Computed values

r2SCAN+rVV10, with independent particles predicts that AgRh2Ir3Sb4Te2Se6 (space group P3) has a film extinction coefficient at 365 nm of 2.38 and a real part of the film's complex refractive index at 365 nm of 3.47.

HSE06 predicts that MgHg2Cd2Se5 (space group I-4m2) has a calculated min. direct gap of 0.97 eV.

r2SCAN gives MnHg2In4Sn2 (space group P2/m) (wavelength: 633, thickness: 10) a b* component in CIE L*a*b* color space of 2, a C*ab of 2, an α_sol (flat surface) of 23 %, a visible light transmittance of a film 10 nm thick of 18 %, a spectral width of the hyperbolic region of 0.00 eV and a reflectance contrast between polarisations at 633 nm of 4 points.

a learned potential predicts that Ag2CuAsS4 (space group I-42m) (pair: Ag Cu) has a lowest two-atom swap energy from a machine-learned potential (MLIP-relaxed cells, no DFT relaxation) of -0.04 eV and a MLIP energy of the most stable alternative ordering relative to the crystal (smallest cells, or any cell if clearly below the crystal, relaxed with the MLIP but not DFT) of -34 meV atom⁻¹.

r2SCAN+D4 gives Pt2Te3 (space group R-3m) a mean atomic volume of 24.1 A^3/atom. Experimentally, Pt2Te3 (R-3m) has a volume of 23.54 Å³/atom (diffraction).

r2SCAN+rVV10 gives the Mg3ZnO4 (310) surface (space group Pm-3m) a surface energy σ of 1.68 J/m2.

r2SCAN+rVV10 predicts that GaAlSb2 (space group R3m) has a mean atomic volume of 28.8 A^3/atom.

HSE06 predicts that wurtzite indium antimonide (space group P63mc) has a calculated min. direct gap of 0.30 eV, a calculated density of 5.60 g/cm³ and an energy above the convex hull of competing phases of 9 meV atom⁻¹. Experimentally, InSb (F-43m) has a density of 5.78 g/cm³ (300 K). Experimentally, InSb (ZnS type, F-43m) has a band gap of 0.17 eV (298 K).

Boltzmann equation in r2SCAN gives La2SnO5 (space group Pnma) (temperature: 300) a lattice thermal conductivity (κxx + κyy + κzz)/3 at 300 K (r2SCAN, BTE) of 4.67 W/(m·K), a r2SCAN phonon thermal conductivity κph in the direction of poorest heat conduction at 300 K of 3.21 W/(m·K), a maximum-to-minimum directional phonon thermal conductivity ratio at 300 K from the r²SCAN functional of 2.2, a mean fractional phonon linewidth ⟨Γ/ω⟩ at T = 300 K from r²SCAN of 2.6 % and an off-diagonal share of the lattice thermal conductivity at 300 K from r2SCAN Boltzmann transport of 9.26 %.

r2SCAN+rVV10 predicts that the tin monoxide (100) surface (space group P213) has a surface energy σ of 0.62 J/m2.

r2SCAN+U gives Ag3NiCoMnO6 (space group C2) a calculated density of 7.15 g/cm³ and an energy above the convex hull of competing phases of -6 meV atom⁻¹.

r2SCAN predicts that PdSnSe (space group Pca21) has a mean atomic volume of 21.1 A^3/atom.